Simulation summary

1. HfS (I4_1md, tetragonal), (001) biaxial strain, ε_∥ = -3%, ε_⊥ = 0: PBEsol ΔE vs. the undeformed cell 41.54 meV atom⁻¹, mean biaxial stress (tension positive) -14.29 GPa
2. rock-salt HfN (Fm-3m), +1% biaxial strain in the (111) plane: PET-OMat-S (machine-learned potential) cell volume per atom 11.8 A^3/atom; vs lab value: unstrained HfN (Fm-3m): volume = 11.53 Å³/atom (diffraction)
3. Cu2Al2SeS3 (Pm): r²SCAN cell volume per atom 24.4 A^3/atom
4. CsRb2TeH (P4/mmm, tetragonal): HSE12s calculated VBM–CBM gap 2.98 eV
5. K3H2F (Immm), at 4.5 GPa: DD-PBE0 calculated VBM–CBM gap 7.15 eV
6. ZrZn (P4/mmm): PBEsol ΔE_f -0.30 eV atom⁻¹
7. AlRhCl6 (C2, monoclinic): rVV10 (remark: without LO-TO splitting) ω_max(Γ) 357 1/cm
8. Co2Sn3Si (Pn-3m): PET-OMAD-S (machine-learned potential) cell volume per atom 17.4 A^3/atom
9. AlBNP (Pmc2_1, orthorhombic): PET-OMat-S (machine-learned potential) cell volume per atom 11.7 A^3/atom
10. zinc-blende MgSe (F-43m, cubic), (111) plane strained biaxially by +2.25%: r²SCAN calculated lowest direct band-gap energy E_dir 3.041 eV; vs lab value: unstrained MgSe (zinc blende, F-43m): band gap = 4.05 eV (300 K)
11. CaSrPI (R3m, rhombohedral): HSE06 cell volume per atom 32.3 A^3/atom
12. IrLi4O4 (C2/m, monoclinic): r²SCAN (remark: not the ground state) cell volume per atom 12.1 A^3/atom